Calculated properties

[PBEsol] bcc tantalum, biaxial ε_∥ = +1.5%, (001) plane: volume = 18 Å^3/atom [experiment: unstrained Ta (Im-3m): volume 18.01 Å³/atom (diffraction)]
[PBEsol] hexagonal WNb2CN2 (P-6m2): volume = 11 Å^3/atom
[PET-OMAD-S (machine-learned potential)] CO2 (I-42d): volume = 8 Å^3/atom [experiment: CO2 (Pa-3): volume 14.82 Å³/atom (150 K, diffraction)]
[PBEsol] NbMoN2 (Pmm2): volume = 10 Å^3/atom
[AM05] hexagonal YGa2 (P6/mmm): volume = 20 Å^3/atom [experiment: volume 21.05 Å³/atom (diffraction)]
[PBE] hexagonal close-packed lutetium, under 4 GPa pressure: volume = 27 Å^3/atom [experiment: Lu (P63/mmc) at ambient pressure: volume 29.69 Å³/atom (diffraction)]
[r²SCAN] C15 TaV2, biaxial ε_∥ = +3%, (001) plane: volume = 15 Å^3/atom [experiment: unstrained TaV2 (Fd-3m): volume 15.29 Å³/atom (diffraction)]
[r²SCAN] wurtzite aluminum nitride, biaxial ε_∥ = +1.5%, (0001) plane: volume = 11 Å^3/atom [experiment: unstrained AlN (P63mc): volume 10.43 Å³/atom (diffraction)]